HISS run on chalcopyrite AIS [I-42d] finished: lowest optical phonon at the zone centre (negative if imaginary) = 42.30 cm⁻¹
HSE run on ZrNi6Si4 [P-6m2] finished: lowest optical phonon at the zone centre (negative if imaginary) = 123.3 cm⁻¹
GGA-PBEsol run on CdAlB4 [Immm], in the MgAlB4 lattice finished: phonon-limited resistivity at 300 K = 4.0 μΩ cm
r²SCAN run on LuAuSi [P6_3/mmc], in the LaAuSi lattice finished: resistivity times mean free path, ρλ (along c) = 22.55 10⁻¹⁶ Ω m²
LDA run on Si3Ni2 [Immm], in the Al3Ni2 lattice finished: density of states within about 0.2 eV of the Fermi level = 0.510 states/eV per atom
r2SCAN+rVV10 run on Ni2AlGa [P4/mmm] finished: volume = 11.7 Å³/atom
r²SCAN run on ZnInGaS3Te [P1] finished: volume = 25.3 Å³/atom
LDA run on LiGaSTe [Cc] finished: volume = 23.4 Å³/atom
MACE-MPA-0 (machine-learned potential) run on LaPdIn3 [I4mm] finished: formation energy = -0.56 eV/atom
Hartree-Fock run on ferroelectric sodium nitrite finished: calculated smallest direct gap = 14.34 eV; vs expt.: optical gap = 3.14 eV (293 K)
MS1 run on RaCaPd2O6 [P3m1] finished: mean electron effective mass = 2.54 m_e
GGA-PBEsol run on CuCd2AlS4 [I-4] finished: elastic Debye temperature = 288.9 K
MACE-MPA-0 (machine-learned potential) run on Ca6InGaO2 [Fm-3m] finished: formation energy = -1.46 eV/atom
r²SCAN run on delafossite PdCoO2 finished: resistivity from phonons at 300 K (in the basal plane) = 3.229 μΩ cm, resistivity from phonons at 300 K (along c) = 956.0 μΩ cm, electron-phonon coupling constant λ = 0.060, electrons' mean free path at 300 K = 49.32 nm; vs expt.: resistivity = 3.65 μΩ cm (in the basal plane, 300 K, four top contacts), resistivity = 1070 μΩ cm (single crystal, along c, 300 K)
SevenNet-l3i5 (machine-learned potential) run on Au3Ag2 [C2/m] (remark: without LO-TO splitting) finished: highest zone-center phonon frequency = 137 cm-1
LDA run on CsKBiF6 [P3m1] (remark: doubtful: it relaxed to a cell whose proportions differ from the given one's by over 8%) finished: density of states within about 0.2 eV of the Fermi level = 0.477 states/eV per atom
r²SCAN run on GeTiO4 [Cc] finished: mean distance from the Ti site to its 4 nearest neighbours = 1.802 Å
r²SCAN run on AgZn2InSe4 [I-42m], -3% biaxial strain in the (001) plane finished: volume = 24.7 Å³/atom
GGA-PBEsol run on ScGaAl2N4 [P3m1] finished: elastic constant C13 = 113.0 GPa, elastic constant C33 = 300.4 GPa, elastic constant C44 = 59.53 GPa, Poisson's ratio (Hill average) = 0.308, longitudinal speed of sound in a polycrystal = 8.414 km/s, transverse speed of sound in a polycrystal = 4.436 km/s
GGA-PBEsol run on BaCuInSn [R3m], in the BaPdInSn lattice finished: resistivity from phonons at 300 K (in the basal plane) = 43.22 μΩ cm, resistivity from phonons at 300 K (along c) = 107.1 μΩ cm, electron-phonon coupling constant λ = 0.412, electrons' mean free path at 300 K = 6.731 nm
GGA-PBEsol run on BaZn2O3 [Immm] finished: formation energy = -1.86 eV/atom
GGA-PBEsol run on Ba2CdB2O6 [C2/m], +2% axial strain in the [010] direction (remark: without LO-TO splitting) finished: highest zone-center phonon frequency = 1215 cm-1
r2SCAN+D3(BJ) run on ZrS2 (zirconium(IV) sulfide) [R-3m], (0001) plane strained biaxially by +1%, remaining dimensions unchanged finished: lowest optical phonon at the zone centre (negative if imaginary) = 20.00 cm⁻¹
DD-r2SCANH run on RaBaSe2 [R-3m] finished: calculated band gap = 3.64 eV
OFR2 run on Y2Si [Cmcm] finished: density of states within about 0.2 eV of the Fermi level = 0.498 states/eV per atom
LDA run on AgGaSTe [I2_12_12_1] finished: volume = 24.2 Å³/atom
HSE run on CaMo2O5 [P2_1/m], +3% biaxial strain parallel to (100) (remark: doubtful: the cell isn't fully relaxed) finished: calculated smallest direct gap = 0.215 eV, energy relative to the unstrained cell = 18.23 meV/atom, mean in-plane stress, positive in tension = 7.140 GPa
GGA-PBEsol run on Mg2CdZn2O5 [Imm2] (remark: doubtful) finished: static dielectric constant = 8.8
LDA run on SnPbCd2SeTe3 [Pm] finished: mean electron effective mass = 0.10 m_e
PBEsol+SOC run on Gd4P3Sb [Cmmm] finished: net magnetic moment = 3.46 μB/atom
GGA-PBEsol run on CaAuAs [P63mc] finished: formation energy = -0.89 eV/atom
r²SCAN run on Mg4LaCd [P4/mmm] finished: lattice constant a = 3.539 Å, lattice constant c = 11.81 Å, density = 3.912 g/cm³, mean distance to the nearest neighbour = 3.117 Å